## SrCu2O2 (I41/amd)
DFT (LDA) results
computed direct band gap: 1.69 eV
experimental value: band gap 3.3 eV (298 K)

## rock-salt SrS (Fm-3m)
PBE+D3 results
Γ-point TO mode frequency: 187 cm-1
experimental value: zone-centre TO phonon 194 cm⁻¹ (NaCl type)

## hexagonal Co3LuB2 (P6/mmm)
DFT (LDA) results
total magnetic moment per atom: 0.00 μB/atom

## SrCd2Sb2 (P-3m1)
r2SCAN+D4 results
V/N: 30.4 Å3/atom
experimental value: volume 30.04 Å³/atom (diffraction)

## hexagonal MnBaO3 (P63mc)
vdW-DF3-opt2 results
ΔHf: -2.55 eV atom⁻¹

## Ba4Ge3S9Cl2 (P63)
r2SCANh results
ΔHf: -1.64 eV atom⁻¹

## hexagonal Hg3AsS4Cl (P63mc)
r2SCAN+D4 results
lattice parameter a: 7.493 angstrom
lattice constant c: 9.039 angstrom
experimental value: a = 7.451, c = 9.003 Å (hexagonal)

## orthorhombic VAgRb2S4 (Fddd)
DFT (r2SCAN) results
lattice parameter a: 5.817 angstrom
lattice parameter b: 13.482 angstrom
lattice constant c: 23.318 angstrom
experimental value: a = 5.82, b = 13.359, c = 23.184 Å (diffraction, on the paper's own axes)

## tetragonal CuBaTeF (P4/nmm)
revPBE+D3 results
V/N: 22.3 Å3/atom

## tetragonal NdTe2 (P4/nmm)
LAK results
V/N: 32.7 Å3/atom
experimental value: volume 29.30 Å³/atom (diffraction)

## orthorhombic Ag2SO4
r2SCAN+rVV10 results
atomization energy per atom: 3.99 eV atom⁻¹

## Pd3Si (Pnma)
optB88-vdW results
lattice parameter a: 5.827 angstrom
lattice parameter b: 7.629 angstrom
lattice constant c: 5.355 angstrom
experimental value: a = 5.735, b = 7.555, c = 5.26 Å (diffraction, on the paper's own axes)